Simulation summary

| formula | symmetry | case | theory | remark | result | experimental value |
|---|---|---|---|---|---|---|
| TiSnSSe3 | - | freestanding sheet, uniaxial strain ε_xx = +1%, x ∥ shortest lattice vector | PET-OMAD-S (machine-learned potential) | without LO-TO splitting | highest phonon wavenumber at q = 0 (without LO–TO splitting) 317 cm^-1 | - |
| SnTi5N8 | R-3m, rhombohedral | - | PBEsol | - | CBM effective mass 0.44 mₑ | - |
| cubic tricesium hexafluoroaluminate | - | +2% uniaxial deformation along [111] | PBEsol | - | volume per atom 19.6 Å3/atom | unstrained Cs3AlF6 (Fm-3m): volume = 20.26 Å³/atom (diffraction) |
| HfSnO4 | Cmmm, orthorhombic | +1% uniaxial deformation along [001] | PBE | - | minimum optical phonon frequency ω_min at the Γ point (imaginary modes negative) 115.2 cm^-1 | - |
| zirconium orthosilicate | F-43m, cubic | -1% (110) biaxial strain | rigid-ion Morse (force field) | - | volume per atom 24.2 Å3/atom | unstrained ZrSiO4 (I41/amd): volume = 10.90 Å³/atom (diffraction) |
| bcc iron | - | +3% (001) biaxial strain | PET-OMat-S (machine-learned potential) | - | volume per atom 11.8 Å3/atom | unstrained Fe (Im-3m): volume = 11.84 Å³/atom (diffraction) |
| Si2C3 | I-4m2 | +5.4% shear strain between [110] and [001] | GFN1-xTB (tight binding) | - | ΔE vs. the undeformed cell 18.04 meV/atom; shear stress component 10.66 GPa | - |
| NiCuBC | Amm2, orthorhombic | - | LDA | - | volume per atom 8.1 Å3/atom | - |
| Sb4Se3Te3 | C2/m | at 1.5 GPa | LDA | - | computed bandgap 0.00 eV | Sb2Se1.5Te1.5 (alloy) at ambient pressure: optical gap = 0.09 eV (optical properties) |
| β-quartz silicon dioxide | - | - | WC | - | structural energy difference relative to the C2221 form 2.70 meV/atom | - |
| GaBNAs | P-6m2, hexagonal | +1% uniaxial deformation along [11-20] | PET-OMAD-S+D3(BJ) (machine-learned potential) | - | volume per atom 15.4 Å3/atom | - |
| cesium hexafluorogermanate | Fm-3m, cubic | - | PBE0@PBE | - | computed bandgap 9.44 eV | - |